ZrCu2Ni2Ga in #44 by r²SCAN (remark: doubtful: the cell and its end members may not have kept one structure) => enthalpy of mixing ΔH_mix from the F-43m end members ZrNi4Ga and ZrCu4Ga -19.97 meV/atom
Na3TeH in #221 by MGGAC => theoretical bandgap 3.85 eV
B-type Sc2O3 in C2/m, -0.75% uniaxial strain along [001] by rigid-ion Morse (force field) => mean atomic volume 11.6 Å³ per atom; vs measured: unstrained Sc2O3 (Ia-3): volume 11.92 Å³/atom (diffraction)
ordered RbNa0.5Li0.5ZnSe2 in #21 by HSE06 => density ρ 4.115 g cm⁻³, mean nearest-neighbour (NN) spacing 2.758 Å, a-axis length 6.046 Å, b-axis length 14.30 Å, cell length c 6.045 Å, ⟨d⟩ from the Rb site to its 20 NNs 3.999 Å
LaAlCl6 in #225 by AM05 => mean atomic volume 33.0 Å³ per atom
ordered MgSe0.5Te0.5 in #122, +0.75% biaxial strain parallel to (100) by HSE03 => theoretical smallest valence-to-conduction band gap at the same k-point 3.012 eV
MgScCu3Ag in R3m by HSE06 => mean atomic volume 16.0 Å³ per atom
Sr2PdAg in #123 by PET-OMAD-S (machine-learned potential) => ΔEf -0.37 eV per atom
Li2YAlO4 in I-42m, on the lattice of Li2LaAlO4 by r²SCAN => mean nearest-neighbour (NN) spacing 1.914 Å, ⟨d⟩ from the Y site to its 8 NNs 2.587 Å
Ca2Pd3In in #166 by HSEsol => theoretical bandgap 0.00 eV
Lu2Y2GaN5 in #166 by r²SCAN+D3(BJ) => low-frequency dielectric constant 59.6
KLaS2 in R-3m, -3% uniaxial strain along [1-100] by r²SCAN (remark: without LO-TO splitting) => highest Γ-point phonon frequency 249 cm⁻¹